DFT results

Task: estimate the r²SCAN+D3 result for MgCu2-type TmPt$_{2}$ (remark: 4f moments left out).
Answer: magnetic moment 0.00 μB/atom

Task: estimate the vdW-DF2 result for pyrite FeS2 (Pa-3).
Answer: magnetic moment 0.00 μB/atom

Q: What does vdW-DF-cx give for skutterudite P12PrRu4 (remark: 4f moments left out)?
A: The magnetic moment is 0.00 μB/atom.

Task: estimate the r²SCAN+rVV10 result for MnGeAs$_{2}$ (I$\bar{4}$2d) (remark: in its own antiferromagnetic order).
Answer: magnetic moment 0.00 μB/atom

Task: estimate the B3LYP result for EuGa2Se4 (Fddd).
Answer: magnetic moment 0.00 μB/atom

Q: What does GGA-PBEsol give for C15 YFe$_{2}$?
A: The magnetic moment is 0.93 μB/atom.
As measured, YFe2 (Fd-3m) has a saturation moment per atom of 1 μB (10 K, saturation magnetisation).

Task: estimate the r²SCAN+rVV10 result for HfRh (Pm-3m).
Answer: magnetic moment 0.00 μB/atom

Q: What does vdW-DF2 give for NaFeO$_{2}$ (Pna2$_{1}$) (remark: in its own antiferromagnetic order)?
A: The magnetic moment is 0.00 μB/atom.
As measured, NaFeO2 (R-3m) has a saturation moment per atom of 1.25 μB (in a saturating field, pulsed-field magnetization to 25 T).

Task: estimate the rev-vdW-DF2 result for C14 TiCr2 (P63/mmc).
Answer: magnetic moment 0.00 μB/atom

Task: estimate the rev-vdW-DF2 result for L21 Ni$_{2}$VGa.
Answer: magnetic moment 0.00 μB/atom

Task: estimate the HSE06+D3 result for GdAs (Fm-3m) (remark: in its own antiferromagnetic order).
Answer: magnetic moment 0.00 μB/atom

Task: estimate the vdW-DF-cx result for zircon-type YbVO$_{4}$.
Answer: magnetic moment 0.17 μB/atom

Task: estimate the r²SCAN+D3 result for A15 V3Sn (Pm-3n) (remark: in its own antiferromagnetic order).
Answer: magnetic moment 0.00 μB/atom

Task: estimate the r²SCAN0 result for ZrCl$_{3}$ (P6$_{3}$/mcm) (remark: in its own antiferromagnetic order).
Answer: magnetic moment 0.00 μB/atom

Q: What does rev-vdW-DF2 give for gamma-TiAl?
A: The magnetic moment is 0.00 μB/atom.

Task: estimate the PBE+D3 result for EuCdGeS4 (Ama2) (remark: in its own antiferromagnetic order).
Answer: magnetic moment 0.00 μB/atom

Q: What does rVV10 give for NbSe$_{3}$ (P2$_{1}$/m)?
A: The magnetic moment is 0.00 μB/atom.

Task: estimate the B3LYP result for Co3CeB2 (P6/mmm).
Answer: magnetic moment 0.05 μB/atom

Task: estimate the r²SCAN+U+rVV10 result for Cs2CuCl4 (Pnma).
Answer: magnetic moment 0.07 μB/atom
Measurements on Cs2CuCl4 (tetragonal layered, I4/mmm) find a saturation moment per atom of 0.1557 μB (in the basal plane, 2 K, SQUID magnetization).

Task: estimate the GGA-PBEsol result for Mo$_{2}$S$_{3}$ (P2$_{1}$/m).
Answer: magnetic moment 0.00 μB/atom

Q: What does optB86b-vdW give for VCl3 (R-3)?
A: The magnetic moment is 0.50 μB/atom.

Q: What does LAK give for Eu2O2(SO4) (C2/c)?
A: The magnetic moment is 1.33 μB/atom.

Q: What does HSEsol give for CoF$_{2}$ (P4$_{2}$/mnm) (remark: in its own antiferromagnetic order)?
A: The magnetic moment is 0.00 μB/atom.

Task: estimate the vdW-DF-cx result for Tl$_{2}$CeP$_{2}$S$_{7}$ (P2$_{1}$/c).
Answer: magnetic moment 0.08 μB/atom

Q: What does GGA-PBEsol give for fluorite UO$_{2}$?
A: The magnetic moment is 0.67 μB/atom.

Q: What does AM05 give for Pd$_{2}$MnSn (Fm$\bar{3}$m)?
A: The magnetic moment is 1.02 μB/atom.
Experimentally, it has a saturation moment per atom of 1.05 μB (ground state).

Task: estimate the DFT-LDA result for marcasite-type FeSe$_{2}$ (Pnnm).
Answer: magnetic moment 0.00 μB/atom

Task: estimate the HSE result for orthorhombic perovskite SmFeO$_{3}$ (remark: in its own antiferromagnetic order; 4f moments left out).
Answer: magnetic moment 0.00 μB/atom
Measurements on SmFeO3 (Pnma) find a saturation moment per atom of 0.0082 μB (orthoferrite, in a saturating field, weak ferromagnetic moment of canted antiferromagnet).

Q: What does rev-vdW-DF2 give for alpha-CoI$_{2}$ (P$\bar{3}$m1) (remark: in its own antiferromagnetic order)?
A: The magnetic moment is 0.00 μB/atom.

Q: What does AM05 give for L21 Fe$_{2}$MnSi (remark: in its own antiferromagnetic order)?
A: The magnetic moment is 0.00 μB/atom.
In the lab, it shows a saturation moment per atom of 0.525 μB (magnetization).

Q: What does MS2 give for wolframite NiWO$_{4}$ (remark: in its own antiferromagnetic order)?
A: The magnetic moment is 0.00 μB/atom.

Q: What does GGA-PBEsol give for CaFeSi$_{2}$O$_{6}$ hedenbergite?
A: The magnetic moment is 0.40 μB/atom.